DFT results

Formula & Space group & Functional & Volume [Å³/atom] & observed \\
\hline
ordered Cd0.75Zn0.25Te0.25Se0.75 & Cm & PET-OMat-S (machine-learned potential) & 29.7 & - \\
IrCo2Ni2Al5 & P4mm & PET-OMat-S (machine-learned potential) & 12.2 & - \\
Co3PdNi3 & I4mm & DFT-r2SCAN & 11.3 & - \\
BaZnO2 & Cmcm & rigid-ion Morse (force field) & 15.5 & BaZnO2 (P3121): volume 17.00 Å³/atom (diffraction) \\